{"compound": "SrCu2GeS4", "space_group": "Pmn21", "method": "r2SCAN meta-GGA", "V/N [A^3/atom]": 21, "measured": "SrCu2GeS4 (P32): volume = 20.81 Å³/atom (diffraction)"}
{"compound": "Tl2Cu3RhF12", "space_group": "No. 12", "method": "r²SCAN+U", "V/N [A^3/atom]": 16}
{"compound": "Rb3MnSc3Te8", "space_group": "R-3m", "method": "r²SCAN+rVV10", "V/N [A^3/atom]": 35}
{"compound": "Th3PuO8", "space_group": "No. 166", "method": "r²SCAN+U", "V/N [A^3/atom]": 14}
{"compound": "Sr3Pd7Pt2", "space_group": "R-3m", "method": "r2SCAN meta-GGA", "V/N [A^3/atom]": 19}
{"compound": "Cs5NpSe6", "space_group": "No. 12", "method": "r²SCAN+rVV10", "V/N [A^3/atom]": 40}
{"compound": "MnU2O2Se3", "space_group": "I4/mmm", "method": "r2SCAN meta-GGA", "V/N [A^3/atom]": 19}
{"compound": "Cs4ThMo4O16", "space_group": "No. 13", "method": "r2SCAN meta-GGA", "V/N [A^3/atom]": 19, "measured": "volume = 19.25 Å³/atom (293 K, diffraction)"}